Calculated properties

WS2 in No. 164, at 3 GPa / GFN1-xTB (tight binding) / volume: 16 Å³/atom; vs lab value: WS2 (R3m) at ambient pressure: volume 17.74 Å³/atom (diffraction)
Pd2NiSi6 in No. 164 / DFT (LDA) / volume: 15 Å³/atom
LaFeO3 in No. 74 / DFT (LDA) / volume: 11 Å³/atom; vs lab value: LaFeO3 (Pnma): volume 12.14 Å³/atom (275 K, diffraction)
PdCuSn8 in No. 21, -2.4% uniaxial strain along [100] / DFT-PBE / volume: 25 Å³/atom
α-TiO in C2/m, +1% biaxial strain in the (001) plane / SevenNet-l3i5 (machine-learned potential) / volume: 11 Å³/atom; vs lab value: unstrained TiO (C2/m): volume 10.80 Å³/atom (diffraction)
Sn3SiGe2 in Imm2, -2% biaxial strain in the (001) plane / GFN1-xTB (tight binding) / volume: 28 Å³/atom
SnSi3O8 in No. 12, Cm order / SevenNet-0+D3(BJ) (machine-learned potential) / volume: 9 Å³/atom
Nb5N6 in No. 193, -1.5% biaxial strain in the (11-20) plane / DFT (LDA) / volume: 11 Å³/atom; vs lab value: unstrained Nb5N6 (P63/mcm): volume 11.02 Å³/atom (diffraction)
CoF2 in No. 136 / SevenNet-l3i5 (machine-learned potential) / volume: 12 Å³/atom; vs lab value: volume 11.69 Å³/atom (diffraction)
GeSnC2 in No. 160 / rev-vdW-DF2 / volume: 14 Å³/atom
rhombohedral BiFeO3, -0.8% uniaxial strain along [0001] / DFT-PBE (remark: not the ground state) / volume: 12 Å³/atom; vs lab value: unstrained BiFeO3 (R3c): volume 12.40 Å³/atom (10 K, diffraction)
Pb2SeTe in No. 123 / DFT-PBEsol / volume: 31 Å³/atom
Au in No. 139 / DFT-PBEsol / volume: 17 Å³/atom; vs lab value: Au (Fm-3m): volume 16.88 Å³/atom (293 K, diffraction)
ZrOS in No. 198 / MACE-MPA-0 (machine-learned potential) / volume: 16 Å³/atom; vs lab value: volume 15.40 Å³/atom (diffraction)
Fe3Se4 in C2/m, +1.6% biaxial strain in the (010) plane / CHGNet 0.3.0 (machine-learned potential) / volume: 17 Å³/atom; vs lab value: unstrained Fe3Se4 (C2/m): volume 17.70 Å³/atom (diffraction)
monoclinic Nb6C5 in No. 12, -2.4% biaxial strain in the (001) plane / SevenNet-l3i5 (machine-learned potential) / volume: 12 Å³/atom; vs lab value: unstrained Nb6C5 (C2/m): volume 12.00 Å³/atom (diffraction)